According to MACE-MPA-0 (machine-learned potential), LiMn2O3 in C2/c (+3% biaxial strain in the (100) plane) (remark: not the ground state) has a V/N of 10.7 Å^3/atom.
At the PBE+D3(BJ) level, WMoS4 in P-6m2 (+1.5% biaxial strain in the (0001) plane) shows an electron band mass of 0.64 m₀.
At the HSE06@PBE level, orthorhombic ZnMgO2 in Pmn21 (+3% [010] uniaxial strain) shows a computed lowest direct band-gap energy E_dir of 3.415 eV. In experiments on ZnMgO2 (alloy, P63mc), the band gap is 4.5 eV (film).
According to PBE+D3(BJ), trigonal MoTi3S7Se in P3m1 (+3.6% [11-20] uniaxial strain) has a strain-induced change in total energy of 9.359 meV per atom and a uniaxial stress (+ tensile, − compressive) of 4.563 GPa.
At the DFT (LDA) level, an atomically thin sheet of PbSe shows a lowest Γ-point phonon frequency excluding acoustic modes (imaginary reported as negative) of 36.41 1/cm.
At the PBE+D3 level, paraguanajuatite (Bi2Se3) shows a computed lowest direct band-gap energy E_dir of 0.186 eV. Measurements on Bi2Se3 (R-3m) find a band gap of 0.28 eV (tetradymite type).
According to DFT-PBE, SrSnHfZrO6 in R3m (-1.5% biaxial strain in the (0001) plane, other dimensions held) has an average nearest-neighbor distance of 2.115 Å, a d_min(Hf–first shell) of 1.992 Å and a maximum distance from Hf to its first-shell neighbors of 2.169 Å.
At the DFT-PBEsol level, an atomically thin sheet of SnSiS2Se2 (in-plane strain: +1.2%, biaxial) (remark: doubtful) shows an ionization potential of 5.80 eV.